Benchmark for C11H8O3 (P-1)

Volume
- calculated, r2SCAN+rVV10: 9.06 Å³/atom
- lab: 9.92 Å³/atom (273 K, diffraction)